Simulation summary

PdCd2 [C2/m]
functional: MACE-MPA-0 (machine-learned potential)
compression modulus: 74 GPa

hexagonal ScTaZn₄ [P6₃mc]
functional: PET-OMAD-S (machine-learned potential)
compression modulus: 118 GPa

orthorhombic Co₆RuNi [Pmm2]
functional: MACE-MPA-0 (machine-learned potential)
compression modulus: 211 GPa

rhombohedral ordered Zn₀.₄Hg₀.₆S₀.₂Se₀.₈ [R3m]
functional: MACE-MPA-0 (machine-learned potential)
compression modulus: 44 GPa

tetragonal Ru₆AlSi [P4/mmm]
functional: PET-OMat-S (machine-learned potential)
compression modulus: 231 GPa

tetragonal TaMnIrRh [I4̄m2]
functional: PET-OMat-S (machine-learned potential)
remark: doubtful: it relaxed to a cell whose proportions differ from the given one's by over 8%
compression modulus: 200 GPa

tetragonal Cs₂AgPbBr₅Cl [I4mm]
functional: r²SCAN
compression modulus: 26 GPa

Sr2AuGa [Amm2]
functional: MACE-MPA-0 (machine-learned potential)
remark: doubtful: it relaxed to a cell whose proportions differ from the given one's by over 8%
compression modulus: 28 GPa

monoclinic Ta₃W₂ [C2/m]
functional: GGA-PBEsol
compression modulus: 250 GPa
measured: Ta0.6W0.4 (alloy, Im-3m): bulk modulus 237.9 GPa (298 K, ultrasonic pulse superposition)

tetragonal Zr₄Al [I4/mmm]
functional: PET-OMat-S (machine-learned potential)
compression modulus: 90 GPa

orthorhombic Zr₆FeZn₅ [Immm]
functional: GGA-PBEsol
compression modulus: 122 GPa

tetragonal Cs₂Sc₂Bi₂S [I4/mmm]
functional: PET-MAD-S 1.6 (machine-learned potential)
compression modulus: 20 GPa

tetragonal V₂Ir [I4/mmm]
functional: GGA-PBEsol
compression modulus: 266 GPa

LaCdGa [P63/mmc]
functional: GGA-PBEsol
compression modulus: 61 GPa

hexagonal TaCrPt₆ [P6̄m2]
functional: GGA-PBEsol
compression modulus: 275 GPa

tetragonal SrRuAs [P4/nmm]
functional: r2SCAN+D3(BJ)
compression modulus: 38 GPa

cubic Cs₂PtBr₆ (cesium hexabromoplatinate) [Fm3̄m], on the lattice of Cs2NpBr6
functional: r²SCAN
compression modulus: 5 GPa

monoclinic Pr₂MnIr₂ [C2/m]
functional: PET-OMat-S (machine-learned potential)
compression modulus: 97 GPa

hexagonal BaAl₂Ga₂O₇ [P6₃/m], at 4.5 GPa
functional: HSE
compression modulus: 178 GPa

tetragonal Al₄Co₅ [I4/mmm], on the lattice of Fe4Co5
functional: r²SCAN
compression modulus: 196 GPa

orthorhombic ordered InP₀.₅Sb₀.₅ [Pmc2₁]
functional: PET-MAD-S 1.6 (machine-learned potential)
compression modulus: 52 GPa

tetragonal VNi [P4/mmm]
functional: HSE
compression modulus: 229 GPa

trigonal CrVZrN₃ [P3m1]
functional: LDA
compression modulus: 300 GPa

tetragonal HfTiRhAg₃ [P4mm]
functional: SevenNet-l3i5 (machine-learned potential)
compression modulus: 123 GPa